First-principles data

With B1WC, we obtain for an Ir_Nb center in Sr2NbN3 (space group C2/c, No. 15) (1 out of 4) a calculated widest gap near the Fermi level of 1.644 eV and a calculated gap between filled and empty levels of 1.644 eV.
With LDA, we obtain for Ti4N4SO (space group Cm, No. 8) an electron effective mass of 1.05 m_e.
Calculations on a Mo_Zr center in Zr2S (space group P63/mmc, No. 194) (1 out of 16) with r2SCAN yield a lattice constant a of 3.419 Å, a lattice constant c of 11.88 Å, a mean distance from the doped site to its 3 nearest neighbours of 2.503 Å and a change in volume per atom of -1.932 %.
Calculations on Se substituting for As in Li2ThAs2 (space group P-3m1) (1 in 18) with rVV10 (remark: doubtful: it includes the strain energy of another functional's geometry) yield a substitution energy of -0.8 eV.
With HSEsol, we obtain for MnBiNbO5 (space group P1, No. 1) a calculated widest gap near the Fermi level of 3.802 eV, a calculated gap between filled and empty levels of 3.802 eV and a largest spin moment on one atom of 4.376 μB.
Calculations on the (0001) C40 CrSi2 surface (film 6.3 angstroms in thickness) with r2SCAN yield a calculated band gap of 0.0 eV. Experimentally, bulk CrSi2 (P6222) has a band gap of 0.35 eV.
Calculations on HfZr3Mo4Si4 (space group Pm, No. 6) with SevenNet-l3i5 (machine-learned potential) yield a volume of 17 Å³/atom.
Calculations on the (11-20) Ir3Pt surface (space group R-3m, No. 166) (film 6.8 angstroms in thickness) with r2SCAN+rVV10 (remark: doubtful: it includes the strain energy of another functional's geometry) yield a surface energy of 3.2 J/m2.
With r2SCAN, we obtain for a neutral Sb_Y center (next to 1 Ge, 2 Sb and 3 Se) in Y6Ge2SbSe3 (space group P-1, No. 2) (36-atom supercell) a mean outward shift of the defect site's first shell of neighbours of 0.069 Å and a largest shift of a host atom of 0.159 Å.
With SevenNet-l3i5 (machine-learned potential), we obtain for the (11-20) ScHfP2 surface (space group R-3m, No. 166) (film 12.9 angstroms in thickness) a surface energy of 1.3 J/m2.
With BEEF-vdW, we obtain for a neutral Zn_i center in Ca6ZnAl (space group C2/m, No. 12) (32-atom supercell) a density of states within about 0.4 eV of the Fermi level of 0.859 states/eV per atom.
With HSE06, we obtain for an In_V center in VMoO5 (space group P4/n, No. 85) (1 out of 4) a calculated gap between filled and empty levels of 1.847 eV, a net spin moment of the cell of 2 μB and a largest spin moment on one atom of 0.995 μB.
Calculations on a Nb_Ta center in Ta6GaSb (space group Pm-3, No. 200) (1 out of 24) with r2SCAN yield a lattice constant a of 5.223 Å, a mean distance from the doped site to its 14 nearest neighbours of 3.040 Å and a change in volume per atom of 0.002 %.
With HSE12, we obtain for a neutral V_Cu center (site 4 of 4) in Au3Cu7 (space group P-1, No. 2) (30-atom supercell) a density of states within about 0.4 eV of the Fermi level of 0.207 states/eV per atom.
With PBEsol, we obtain for the (100) surface of MgHgS2 (space group Pna21) (10.6 Å film) a surface energy of 0.4 J/m2.
With HISS, we obtain for ZrSnTe4 (space group P2/m, No. 10) (remark: doubtful) a density of states within about 0.2 eV of the Fermi level of 0.236 states/eV per atom.
Calculations on the (100) surface of YCu2Si2 (space group I4/mmm) (7.9 Å film) with OFR2 yield a work function of 4.1 eV.
With r2SCAN, we obtain for a neutral V_La center in La2WO6 (space group P21/c, No. 14) (36-atom simulation cell, with respect to the elemental phases) a formation energy of 13.1 eV.
With vdW-DF3-opt2, we obtain for the (110) WO2 surface (space group Fm-3m, No. 225) (film 13.8 angstroms in thickness) a density of states within about 0.2 eV of the Fermi level of 0.690 states/eV per atom.
Calculations on a Sn_Sb center in PoSbI (space group C2/m, No. 12) (1 out of 12) with PET-MAD-S 1.6 (machine-learned potential) (remark: doubtful: it includes the strain energy of another functional's geometry) yield a substitution energy of 0.2 eV.
Calculations on the (110) GaAlSb2 surface (space group I-42d, No. 122) (film 17.4 angstroms in thickness) with MS0 (remark: doubtful: it includes the strain energy of another functional's geometry) yield a surface energy of 0.7 J/m2.
Calculations on a neutral Si vacancy (10-fold site) in ZrNi3Ge2Si2 (space group Pm) (32-atom cell) with HSE06 (remark: doubtful: a label or description may not fit the structure that was computed) yield a density of states within about 0.4 eV of the Fermi level of 0.340 states/eV per atom.
Calculations on an Ag_Sr center in SrCa3O4 (space group Pm-3m, No. 221) (1 out of 4) with LDA yield a net spin moment of the cell of 1 μB and a largest spin moment on one atom of 0.324 μB.
Calculations on a (110) film of Y4RuCu3 (about 7 Å thick, with Mn for the outermost Cu) with r2SCAN yield a density of states within about 0.2 eV of the Fermi level of 0.812 states/eV per atom, a spin polarisation near the Fermi level of -8.58 % and a largest spin moment on one atom of 4.318 μB.